First-principles data

When SiC (space group P-6m2) (+2% uniaxial strain along [1-100]) is calculated with LDA, the calculated energy gap is 1.39 eV. When unstrained SiC (4H, P63mc) is measured, the band gap is 3.26 eV (indirect).
We ran GGA-PBE on CaFCl (space group #194) (-1% biaxial strain parallel to (11-20)) and found that its minimum optical phonon frequency ω_min at the Γ point (imaginary modes negative) is 53.22 cm^-1, its mean high-frequency relative permittivity is 2.923 and its directionally averaged long-wavelength refractive index is 1.710. Experiment gives unstrained CaFCl (phase not stated) a refractive index of 1.635 (at 589 nm, least principal value).
We ran GGA-PBEsol on gamma′-Fe3PdN (-1.5% biaxial strain parallel to (001)) and found that its D_calc is 8.882 g/cm^3, its mean distance to the closest neighbouring atom is 2.036 angstrom, its smallest first-neighbour distance of iron is 1.871 angstrom, its longest Fe bond length in the first coordination shell is 1.922 angstrom and its lattice strain Δd/d0 of the (001) planes is 1.179 %.
We ran GGA-PBEsol on Ag2InScO4 (space group #164) (-1% biaxial strain parallel to (0001)) and found that its calculated direct band gap is 1.577 eV.
When Pb3Zr2TiO9 (space group #38) is calculated with PBE+U, the effective mass of electrons is 0.33 m0.
When rhombohedral Sb (space group R-3m) (+2.25% biaxial strain in the (0001) plane) is calculated with PET-MAD-S 1.6 (machine-learned potential), the cell volume per atom is 32.2 Å3/atom. Experimentally, unstrained Sb (R-3m) has a volume of 30.21 Å³/atom (299 K, diffraction).
We ran r²SCAN on cattierite (cobalt disulfide) (spins antiparallel between neighbouring (001) planes) and found that its net spin moment is 0.00 μB per atom. In experiments on CoS2 (pyrite, Pa-3), the saturation moment per atom is 0.28 μB.
We ran GGA-PBEsol on Cu2MnSn (space group #63) (-2.25% biaxial strain parallel to (100)) and found that its net spin moment is 0.82 μB per atom. Measurements on unstrained Cu2MnSn (Fm-3m) find a saturation moment per atom of 1.02 μB.